Computed values

Ca2O (R-3m), fixed Ca2N cell
functional: vdW-DF-cx
density of states within about 0.2 eV of the Fermi level: 0.470 states/eV per atom
mean Fermi velocity: 3.059 10⁵ m/s

Co2Mn2N (P4/mmm), +2% biaxial strain parallel to (110)
functional: r2SCAN meta-GGA
density of states within about 0.2 eV of the Fermi level: 0.568 states/eV per atom
spin polarisation near the Fermi level: -22.62 %
largest spin moment on one atom: 3.164 μB

Ge3Si3N8 (Imm2), -4.5% strain along [100], no Poisson relaxation
functional: HSE06@PBE
calculated smallest direct gap: 3.668 eV

TaNbP2 (C2), -1% biaxial strain in the (010) plane
functional: DFT (PBE)
lattice constant a: 4.680 Å
lattice constant b: 11.52 Å
lattice constant c: 7.396 Å
density: 8.841 g/cm³
mean distance to the nearest neighbour: 2.529 Å
shortest distance from Nb to its first shell of neighbours: 2.528 Å

Sn3SiGe4 (Amm2)
functional: PBE+SOC
density of states within about 0.2 eV of the Fermi level: 0.089 states/eV per atom

alpha-PbO (P4/nmm)
functional: DFT-LDA
lowest optical phonon at the zone centre (negative if imaginary): 91.04 cm⁻¹

AuBr, nanosheet
functional: PBE0@PBE
calculated band gap: 3.82 eV

cubic K2TeCl6, under 2 GPa
functional: DFT (PBE)
mean electron mass: 0.50 electron masses

HfSnSi2O8 (C2)
functional: DFT (PBE)
calculated band gap: 3.38 eV

Ruddlesden-Popper RuBa2O4
functional: DFT (PBEsol)
lattice constant a: 3.942 Å
lattice constant c: 13.37 Å
density: 7.028 g/cm³
mean distance to the nearest neighbour: 2.198 Å
shortest distance from Ba to its first shell of neighbours: 2.676 Å
longest distance from Ba to its first shell of neighbours: 2.790 Å
lab value: a = 3.99, c = 13.43 Å (K2NiF4 type, powder, synthesised at 65 kbar and 1200 C, x-ray diffraction)

Hg2SSe (R-3m), on the lattice of Pb2SSe
functional: DFT-LDA
density of states within about 0.2 eV of the Fermi level: 0.675 states/eV per atom
mean Fermi velocity: 3.981 10⁵ m/s

Ge5SiN8 (I-4)
functional: r2SCAN meta-GGA
remark: doubtful
hole mass (harmonic mean over directions): 1.423 m_e

AlSc3N4 (P-43m), under uniaxial strain of +1.5% in the [110] direction
functional: GW (G₀W₀@PBE)
calculated smallest direct gap: 3.460 eV

cubic HfO2 (Fm-3m)
functional: DFT (PBE)
energy of formation: -3.40 eV per atom
lab value: HfO2 (P21/c): formation enthalpy -1145 kJ/mol (298 K, Barin thermochemical tables)

cubic diamond (C)
functional: GFN1-xTB (tight binding)
remark: without LO-TO splitting
top optical phonon: 1320 cm⁻¹
lab value: highest zone-centre phonon 1332 cm⁻¹ (diamond, single crystal, T2g, Raman)

CuInB2C2 (P-3m1), at 3 GPa
functional: MACE-MPA-0 (machine-learned potential)
remark: doubtful: it relaxed to a cell whose proportions differ from the given one's by over 8%
volume: 11.2 Å³ per atom

Ga2TeSe, nanosheet, +2% in-plane uniaxial strain perpendicular to the shortest lattice vector
functional: DFT (PBEsol)
remark: doubtful
electron affinity: 4.29 eV

W2TaN3 (Amm2)
functional: LAK
remark: doubtful: it includes the strain energy of another functional's geometry
energy of formation: -0.45 eV per atom

Cr4MgS8 (R3m), under uniaxial strain of +1.5% in the [11-20] direction
functional: DFT (PBE)
mean transverse strain: -0.465 %

CsCl-type CuZr
functional: r2SCAN+rVV10
bulk modulus: 130 GPa
lab value: CuZr (amorphous): bulk modulus 121.5 GPa (ultrasonic velocity)

Sc3Al2N5 (Immm)
functional: DFT (PBEsol)
mean electron mass: 0.31 electron masses

HgSe (P3221)
functional: PET-OMat-S+D3(BJ) (machine-learned potential)
volume: 25.9 Å³ per atom
lab value: HgSe (F-43m): volume 27.98 Å³/atom (diffraction)

ThTe2 (Pnma)
functional: DFT (PBEsol)
remark: without LO-TO splitting
top optical phonon: 158 cm⁻¹

α-quartz SiO2 (P3221), -1.5% biaxial strain parallel to (11-20)
functional: Tersoff (force field)
energy relative to the unstrained cell: 2.213 meV/atom
mean in-plane stress, positive in tension: -1.746 GPa